Q: What does r2SCAN meta-GGA give for AsAuTe₄ (C2/m)?
A: The E_f is 0.02 eV per atom.

Q: What does r2SCAN meta-GGA give for InO₄P (I4₁/amd)?
A: The θ_D from the mean sound velocity is 539.2 K.

Task: estimate the SevenNet-l3i5 (machine-learned potential) result for MgAg2GeS4 (I-42m).
Answer: E_f -0.53 eV per atom

Task: estimate the AM05 result for NiCu3 (P4/mmm).
Answer: E_f 0.02 eV per atom

Task: estimate the PET-OMAD-S (machine-learned potential) result for ordered Cd₀.₅Hg₀.₅S (P3m1).
Answer: E_f -0.41 eV per atom

Q: What does rVV10 give for CS₁₄ (R3̄m)?
A: The cell volume per atom is 25.4 Å³ per atom.
As measured, CS14 (R-3m) has a volume of 25.30 Å³/atom (diffraction).

Task: estimate the DFT (PBEsol) result for AuBaF₆K (C2) (remark: doubtful: it relaxed to a cell whose proportions differ from the given one's by over 8%).
Answer: E_f -2.33 eV per atom

Q: What does r2SCAN meta-GGA give for AgAu₂Ru (I4̄m2)?
A: The cell volume per atom is 16.8 Å³ per atom.

Task: estimate the vdW-DF result for HfO2 (Pca21) (-2% uniaxial strain along [010]).
Answer: cell volume per atom 11.6 Å³ per atom
As measured, unstrained HfO2 (P21/c) has a volume of 11.53 Å³/atom (diffraction).

Q: What does SevenNet-l3i5 (machine-learned potential) give for AlFe₄Si₂V (R3̄m) (-2.25% biaxial strain in the (10-10) plane)?
A: The cell volume per atom is 10.9 Å³ per atom.

Q: What does HSE06 hybrid DFT give for C₄HfTi₂W (R3m) (on the lattice of TaWTi2C4)?
A: The electronic density of states near the Fermi level (within about 0.2 eV) is 0.161 states/eV per atom.

Q: What does WC give for BaTiS3 (P4mm)?
A: The cell volume per atom is 21.7 Å³ per atom.
As measured, BaTiS3 (P63/mmc) has a volume of 22.92 Å³/atom (diffraction).

Q: What does r2SCAN meta-GGA give for Ta3Ti2CN4 (P-6m2)?
A: The E_f is -1.19 eV per atom.

Q: What does BEEF-vdW give for AsCdGaS (R3m) (remark: doubtful: the gap is so narrow that the bands may be inverted)?
A: The directionally averaged hole effective mass (harmonic mean) is 0.057 mₑ.

Q: What does r²SCAN+D3(BJ)-ATM give for Ba₂O₆TaTl (Fm3̄m)?
A: The cell volume per atom is 14.9 Å³ per atom.

Task: estimate the HSE06 hybrid DFT result for Au₄In₃Zn (P4/mmm) (on the lattice of Mg3Au4Zn).
Answer: electronic density of states near the Fermi level (within about 0.2 eV) 0.272 states/eV per atom

Q: What does SCAN give for LaP₂Pt₂Sr (P3̄m1) (remark: doubtful: it includes the strain energy of another functional's geometry)?
A: The E_f is -1.47 eV per atom.

Task: estimate the PET-OMAD-S (machine-learned potential) result for CSi₉ (I4̄).
Answer: E_f 0.04 eV per atom

Task: estimate the r2SCAN meta-GGA result for Be3ZnSe4 (P-43m) (+1% biaxial strain in the (110) plane).
Answer: theoretical density 4.498 g/cm^3, nearest-neighbor distance averaged over all atoms 2.282 angstrom, d_min(Be–first shell) 2.263 angstrom, d_max from Be to its first coordination shell 2.279 angstrom and strain along the (110) plane normal -0.527 %

Task: estimate the DFT (PBEsol) result for Ag₂MgS₄Ti (I4̄2m).
Answer: bulk modulus K 66 GPa

Task: estimate the r2SCAN meta-GGA result for ordered Mg₀.₅Cd₀.₅GeP₂ (I4̄).
Answer: calculated lowest direct band-gap energy E_dir 1.800 eV

Q: What does DFT-LDA give for CsHgBiF6 (P312) (remark: doubtful)?
A: The CBM effective mass is 5.56 mₑ.

Task: estimate the r2SCAN meta-GGA result for Al₃LaPt (I4mm).
Answer: cell volume per atom 20.4 Å³ per atom

Q: What does r2SCAN meta-GGA give for Cd₂O₄SnZn (Imma)?
A: The E_f is -1.11 eV per atom.

Q: What does AK13 give for Na₂PSe₄Tl (I4̄2m) (at 2 GPa)?
A: The average ε_∞ is 4.623, the n_∞ (orientational average) is 2.150 and the extraordinary minus ordinary refractive index is 0.114.

Q: What does rVV10 give for skippenite (Bi₂Se₂Te) (R3̄m) (+0.75% biaxial strain in the (0001) plane) (remark: without LO-TO splitting)?
A: The top zone-centre optical mode is 156 cm⁻¹.
Measurements on unstrained Bi2Se2Te (rhombohedral tetradymite-type, R-3m) find a highest zone-centre phonon of 159 cm⁻¹ (300 K, polarised micro-Raman).

Task: estimate the r2SCAN meta-GGA result for Zr2Ti2SnSb (I4mm).
Answer: E_f -0.62 eV per atom

Q: What does vdW-DF-cx give for PtS₂Se₂Sn (C2/m)?
A: The calculated lowest direct band-gap energy E_dir is 0.964 eV.

Q: What does rVV10 give for O₄Sn₃ (P2₁/c) (+1% uniaxial strain along [001])?
A: The frequency of the lowest Γ-point optical mode (negative values denote imaginary frequencies) is 70.86 cm⁻¹.

Q: What does AM05 give for InMnSn (P4/nmm)?
A: The cell volume per atom is 20.1 Å³ per atom.

Task: estimate the rVV10 result for W2SnS3Se3 (Cm).
Answer: frequency of the lowest Γ-point optical mode (negative values denote imaginary frequencies) 41.00 cm⁻¹

Task: estimate the r2SCAN meta-GGA result for KSe₄TeTl (Cm) (+1.6% biaxial strain in the (001) plane).
Answer: cell volume per atom 31.1 Å³ per atom